DFT results

Crystal	Space group	System	Method	Result	experiment
titania	Pbcn	cell parameters taken from GeO2	PBE+rVV10L	theoretical band gap E_g 2.69 eV	TiO2 (Pbcn): optical gap 3.18 eV (nanostructure, roughly, taken as an indirect gap, at an unstated temperature, by EELS and diffuse reflectance, on a nanocrystalline powder)
Sr2GaAl2Ge	Pmm2	-	PBEsol	cell length a 4.348 Å; unit-cell edge length b 4.703 Å; cell length c 7.509 Å; density 4.018 g/cm3; average nearest-neighbor distance 2.806 Å; d_min(Al–first shell) 2.488 Å	-